Simulation summary

Task: estimate the HSE06 result for monoclinic KTlBe2F8 (C2/m, #12).
Answer: computed direct band gap 5.21 eV, computed Eg^SOC 5.15 eV and computed lowest direct energy gap with spin–orbit effects 5.22 eV

Q: What does HSE06 give for tetragonal Ra2H2Po (I4/mmm, #139)?
A: The computed direct band gap is 2.25 eV, the computed Eg^SOC is 1.49 eV and the computed lowest direct energy gap with spin–orbit effects is 1.52 eV.

Q: What does HSE06 give for Na3NiPd3O8 (C2/m)?
A: The computed direct band gap is 1.81 eV.

Task: estimate the HSE06 result for monoclinic RbYP2O7 (P2_1/c, #14).
Answer: computed direct band gap 6.92 eV and computed Eg^SOC 6.87 eV

Task: estimate the HSE06 result for triclinic C13H9ClO2 (P-1, #2).
Answer: computed direct band gap 4.44 eV and computed Eg^SOC 4.40 eV

Task: estimate the HSE06 result for trigonal Fr3Y(AsO4)2 (P-3m1, #164).
Answer: computed direct band gap 5.70 eV, computed Eg^SOC 5.53 eV and computed lowest direct energy gap with spin–orbit effects 5.67 eV

Q: What does r²SCAN+rVV10 give for tetragonal MgCdGeCl6 (P4_2nm, #102)?
A: The computed direct band gap is 3.66 eV.

Task: estimate the HSE06 result for orthorhombic YTaON2 (Pnma, #62).
Answer: computed direct band gap 2.10 eV, computed Eg^SOC 1.96 eV and computed lowest direct energy gap with spin–orbit effects 1.96 eV
Measurements on YTaON2 (alloy, Pnma) find a band gap of 2.1 eV (diffuse reflectance).

Task: estimate the HSE06 result for trigonal NaTlTcBr6 (P-31c, #163).
Answer: computed direct band gap 1.97 eV

Q: What does r²SCAN+U give for trigonal ThPu2O6 (P-3m1, #164)?
A: The computed direct band gap is 2.11 eV and the computed Eg^SOC is 1.83 eV.

Task: estimate the HSE06 result for orthorhombic CsSr4(BO3)3 (Ama2, #40).
Answer: computed direct band gap 6.34 eV and computed Eg^SOC 6.34 eV

Q: What does HSE06 give for trigonal TlCrRuO6 (P312, #149)?
A: The computed direct band gap is 1.97 eV.

Task: estimate the HSE06 result for monoclinic C2H4N12 (P2_1/c, #14).
Answer: computed direct band gap 3.15 eV and computed Eg^SOC 3.15 eV

Task: estimate the r²SCAN+rVV10 result for triclinic KNpH2F8 (P-1, #2).
Answer: computed direct band gap 1.35 eV and computed Eg^SOC 1.18 eV

Task: estimate the r²SCAN+rVV10 result for rhombohedral Tl2HgBe2F8 (R-3m, #166).
Answer: computed direct band gap 3.18 eV and computed Eg^SOC 3.09 eV

Task: estimate the HSE06 result for Rb3Ag(SeO4)2 (P-3m1).
Answer: computed direct band gap 4.36 eV and computed Eg^SOC 4.21 eV

Task: estimate the HSE06 result for tetragonal americium arsenate (AmAsO4) (I4_1/a, #88).
Answer: computed direct band gap 3.59 eV

Q: What does HSE06 give for CaLaAuTe3 (Cmcm)?
A: The computed direct band gap is 1.42 eV, the computed Eg^SOC is 1.09 eV and the computed lowest direct energy gap with spin–orbit effects is 1.23 eV.

Task: estimate the HSE06 result for C10H12BrNO3S (P21).
Answer: computed direct band gap 4.65 eV and computed Eg^SOC 4.60 eV

Task: estimate the HSE06 result for trigonal LiNdBe2H8 (P-3, #147) (remark: 4f levels left out).
Answer: computed direct band gap 4.06 eV

Task: estimate the HSE06 result for triclinic C17H10AgF5N4O2 (P-1, #2).
Answer: computed direct band gap 2.82 eV and computed Eg^SOC 2.80 eV

Q: What does HSE06 give for monoclinic germanium dioxide (GeO2) (C2/m, #12)?
A: The computed direct band gap is 4.37 eV and the computed Eg^SOC is 4.28 eV.
In the lab, GeO2 (rutile, P42/mnm) shows a band gap of 4.6 eV and an optical gap of 5.35 eV (direct-allowed transition).

Q: What does HSE06 give for CuSnAsS4 (Imma)?
A: The computed direct band gap is 1.31 eV, the computed Eg^SOC is 0.66 eV and the computed lowest direct energy gap with spin–orbit effects is 1.31 eV.

Q: What does r²SCAN+rVV10 give for cubic Fr2AgBiCl6 (Fm-3m, #225)?
A: The computed direct band gap is 3.16 eV, the computed Eg^SOC is 1.72 eV and the computed lowest direct energy gap with spin–orbit effects is 2.18 eV.